Simulation summary

Compound & Space group & System & Method & Remark & Computed electronic band gap [eV] & experiment \\
\hline
SrO2 & I4/mmm & - & HSE06 & - & 4.68 & - \\
Cs$_{2}$Cd$_{2}$SPo$_{2}$ & #12 & uniaxial strain ∥ [001]: +2% & HSE06 & - & 1.72 & - \\
Ba$_{4}$SeS$_{2}$Te & #47 & uniaxially strained by +1.5% along [001], zero transverse strain & r2SCAN0+SOC & - & 3.36 & - \\
AuLi$_{2}$PSe$_{4}$ & #121 & - & optB88-vdW & - & 0.53 & - \\
LaFClI & #160 & (0001)-plane biaxial strain: +1.5%, cell clamped out of plane & HSE06+D3 & - & 4.34 & - \\
AgNaSn$_{2}$Br$_{6}$ & #146 & - & HSE06 & - & 3.43 & - \\
stannite-type CZGS & - & - & LDA & - & 0.39 & band gap 2.25 eV (stannite, 300 K, direct) \\
Co2PtNiAlSi & I212121 & -0.5% biaxial strain in the (100) plane & HSE06 & - & 0.00 & - \\
MgCd$_{2}$Hg$_{2}$Te$_{5}$ & #160 & (0001)-plane biaxial strain: +2% & HSE06 & - & 0.68 & - \\
ZnHg$_{4}$S$_{2}$Te$_{3}$ & #160 & - & PBEsol & - & 0.00 & - \\
V3Au5 & Amm2 & on the lattice of V3Ir5 & PBEsol & doubtful & 0.00 & - \\
ZrPtPdZn & #216 & - & HSE03 & - & 0.00 & - \\
MgZn$_{3}$S$_{4}$ & #215 & (001)-plane biaxial strain: -4.5%, cell clamped out of plane & HSE06 & - & 3.97 & Zn0.75Mg0.25S (alloy, P63mc): band gap 3.95 eV (film, 300 K, optical transmission) \\
Ga$_{3}$AlPAs$_{3}$ & #25 & uniaxial strain ∥ [010]: -1.5% & r²SCAN & - & 1.38 & - \\
Ag$_{2}$Al & #11 & - & HISS & - & 0.00 & - \\
Ba2Au3 & R-3m & - & r²SCAN & - & 0.00 & - \\